DFT results

crystal, symmetry, case, functional, remark, result, observed
Rh-Cu-Ni compound Rh8CuNi, P4/mmm, 4 GPa, PBEsol, -, volume per atom 13 A^3/atom, -
Ti2Nb3CrN6 (titanium niobium chromium nitride), P3m1, -, MACE-MPA-0 (machine-learned potential), -, elastic stiffness c44 166.9 GPa; ν_VRH 0.325; aggregate compressional wave velocity VP 7.812 km/s; transverse elastic wave velocity in the polycrystal 3.979 km/s; θD from elastic constants 615.3 K, -
Mg2Hf2SbAs, Cmcm, -, HSE06, -, volume per atom 22 A^3/atom, -
Ga5AlP4Sb2, Pmm2, -, evGW0@r²SCAN, -, calculated minimum direct energy gap 1.158 eV, -
Ti-Nb-Al compound Ti2NbAl, P4/mmm, -, RPA@r²SCAN, -, formation enthalpy -0.2 eV per atom, -
elemental tin, R-3m, -, PBEsol, -, electronic density of states near the Fermi level (within about 0.2 eV) 0.538 states/eV per atom; average band velocity magnitude at EF 12.56 10⁵ m/s, -
Co6NiTa2Sn2, P3m1, -, r²SCAN+rVV10, -, calculated bandgap energy 0.0 eV, -
Ge6Se5Te, C2/m, -0.5% [010] uniaxial strain, r2SCAN, -, unit cell dimension a 17.64 angstrom; unit-cell edge length b 3.962 angstrom; c 8.313 angstrom; volumetric mass density 5.617 g/cm^3; average nearest-neighbor distance 2.676 angstrom; smallest first-neighbour distance of germanium 2.612 angstrom, -
TaMoS2Te2, P3m1, -, rev-vdW-DF2, -, volume per atom 22 A^3/atom, -
Hf-Pt compound Hf3Pt, Cmcm, -, N12, -, formation enthalpy -0.5 eV per atom, -
BiTl2FeO6 (bismuth thallium iron oxide), P1, "spiral magnetic structure, 120° turn angle", HISS, -, maximum spin magnetic moment on a single atom 4.075 Bohr magnetons; ΔE vs. the FM-start solution -6.039 meV per Fe atom, -
V-Mo compound V7Mo2, C2/m, -, PET-OMat-S (machine-learned potential), -, isotropic shear modulus μ (Hill approximation) 26.53 GPa; Hill Young's modulus EH 75.97 GPa; ν_VRH 0.431; aggregate compressional wave velocity VP 5.508 km/s; transverse elastic wave velocity in the polycrystal 1.912 km/s; θD from elastic constants 268.9 K, -
Mn-Co-Ni compound MnCo3Ni2, Amm2, -, r2SCAN, -, calculated bandgap energy 0.0 eV, -
Pb2Hg4SSe5, P3m1, -, HSE06, -, calculated bandgap energy 0.5 eV, -
MgIn2SiO6, R-3, -, r2SCAN, -, B0 163 GPa, -
DyCuOSe, P4/nmm, "(100) biaxial strain, ε = -2.25%", mBEEF, -, net magnetic moment μ 1.2 μB/atom, -
Sr2AgAl, P21/m, -, PET-OMat-S (machine-learned potential), doubtful: it relaxed to a cell whose proportions differ from the given one's by over 8%; without LO-TO splitting, highest Γ-point phonon frequency 221 1/cm, -
Mg2MnPN4, Fmm2, -, MACE-MPA-0 (machine-learned potential), -, volume per atom 11 A^3/atom, -
V-Au compound VAu2, Cmcm, "(010) biaxial strain, ε = +2.4%", PBEsol, -, volume per atom 17 A^3/atom, unstrained VAu2 (Cmcm): volume 15.93 Å³/atom (diffraction)
Li-Nb-Rh-Al compound LiNbRhAl, F-43m, -, MACE-MPA-0 (machine-learned potential), -, lowest optical phonon frequency at Γ (imaginary shown as negative) 188.9 1/cm, -
Pt-Co-Ni compound PtCo4Ni, P3m1, -, PBEsol, -, formation enthalpy 0.1 eV per atom, -
MoTaS2Se2, P-6m2, +0.8% biaxial strain in the (0001) plane, r²SCAN+rVV10, -, electronic density of states near the Fermi level (within about 0.2 eV) 0.454 states/eV per atom, -
Y2OsPt3Si4, P-4m2, -, vdW-DF, -, calculated bandgap energy 0.0 eV, -
TiV2Ta3Ge3 (titanium vanadium tantalum germanide), Amm2, -, PBEsol+DMFT, -, calculated bandgap energy 0.0 eV, -